First-principles data

Within LAK, a 2D sheet of GeBi$_2$SeTe$_3$ is found to have a calculated E$_{gap}$ of 0.6 eV.

RuRhNi2 (P3m1) was studied in PBEsol, where its calculated E$_{gap}$ equals 0.0 eV.

Within PBEsol+SOC, ZnGeAsP (#24) (1:1 superlattice) is found to have a calculated E$_{gap}$ of 0.7 eV.

A 2D sheet of MoSSe (bilayer, parallel stacking, Se above a hollow site) was studied in PBEsol, where its calculated E$_{gap}$ equals 0.9 eV.

Within HSE06@PBE, NaLiBi2Te4 (Pmma) (2 + 2 superlattice) (remark: doubtful: differences from other cells or methods may come from unequal k-meshes, smearings or other settings) is found to have a calculated E$_{gap}$ of 0.7 eV.

WMoSe2S2 (P-6m2) (2 + 2 superlattice) was studied in GW (G₀W₀@PBE), where its calculated E$_{gap}$ equals 1.1 eV. In experiments on WMoSe2S2 (alloy, P63/mmc), the optical gap is 1.74 eV (nanostructure, UV-Vis absorbance).

Within SCAN, AuNiPdIn (P3m1) is found to have a calculated E$_{gap}$ of 0.0 eV.

Zr3CN (R-3) was studied in MS2, where its calculated E$_{gap}$ equals 0.0 eV.

Cd2SeTe (P3m1) was studied in PBE, where its calculated E$_{gap}$ equals 0.3 eV.

A 2D sheet of tantalum disulphide (TaS$_2$) (two monolayers stacked with a 180° twist, sulfur above sulfur) was studied in PBE, where its calculated E$_{gap}$ equals 0.0 eV.

vacancy-ordered double perovskite cesium chlorostannate (#225) was studied in PBEsol, where its calculated E$_{gap}$ equals 2.6 eV. When it is measured, the band gap is 3.9 eV (vacancy-ordered double perovskite).

AlInGa4P6 (P3m1) (1/1 superlattice) was studied in r2SCAN+D3(BJ), where its calculated E$_{gap}$ equals 1.5 eV.